Crystal	Space group	Case	Method	Remark	Result	measured
rhombohedral barium osmium bismuth oxide (Ba₂OsBiO₆)	R3̄	at 6 GPa	r2SCAN meta-GGA	not the ground state	highest spin moment of any atom 1.604 μ_B	-
cubic K₃TeO₄Cl	P4̄3m	-	MACE-MPA-0 (machine-learned potential)	-	longitudinal acoustic velocity (polycrystalline average) 3.851 km/s; transverse sound velocity vt of the polycrystalline aggregate 2.040 km/s; Debye temperature from elastic constants 235.2 K	-
trigonal Th₂NAsO	P3m1	+1% equibiaxial strain in (0001)	r2SCAN+D3(BJ)-ATM	-	strain energy 2.947 meV atom⁻¹; average in-plane stress (tensile positive) 2.339 GPa	-
trigonal cadmium zinc telluride (CdZn₄Te₅)	P3m1	-1% equibiaxial strain in (0001)	r2SCAN meta-GGA	without LO-TO splitting	ω_max(Γ) 202 cm⁻¹	-
rhombohedral barium lanthanum ruthenium oxide (Ba₂LaRuO₆)	R3̄	uniaxial strain ε = -1% along [112̄0]	r2SCAN meta-GGA	not the ground state; without LO-TO splitting	ω_max(Γ) 739 cm⁻¹	-
orthorhombic Li-Mg-Hf-Ir compound LiMg₂Hf₃Ir₆	Immm	-	DFT (PBEsol)	-	density of states within about 0.4 eV of the Fermi energy 0.294 states/eV per atom; Hill-averaged shear modulus GH 89.56 GPa; E_VRH 233.5 GPa; Poisson's ratio (Voigt–Reuss–Hill average) 0.303; longitudinal acoustic velocity (polycrystalline average) 4.512 km/s; transverse sound velocity vt of the polycrystalline aggregate 2.397 km/s	-
4H-SiC	P63mc	-	DFT (PBEsol)	-	volume per atom 10.4 Å³ per atom	SiC (R3m): volume 10.33 Å³/atom (diffraction)
tetragonal Fe-Al compound Fe₂Al₃	I4/mmm	-	AM05	-	density of states within about 0.4 eV of the Fermi energy 0.914 states/eV per atom; spin polarization ratio near the Fermi energy -13.63 %; highest spin moment of any atom 0.135 μ_B	-
tetragonal Ga₄PAs₂Sb	I4̄2m	-	r2SCAN meta-GGA	-	calculated E_gap 0.92 eV	-
cubic cesium rubidium selenide (CsRbSe)	F4̄3m	-	DFT (PBEsol)	-	Hill-averaged shear modulus GH 5.77 GPa; E_VRH 15.28 GPa; elastic modulus C11 24.56 GPa; elastic modulus C12 9.41 GPa; elastic modulus C44 4.81 GPa	-
tetragonal Sc-Ti-Ir-Ga compound ScTiIrGa	P4mm	-	HSE12	-	volume per atom 16.5 Å³ per atom	-
tetragonal Mg₂GeSiAs₄	I4̄	-	CAM-B3LYP	-	volume per atom 24.0 Å³ per atom	-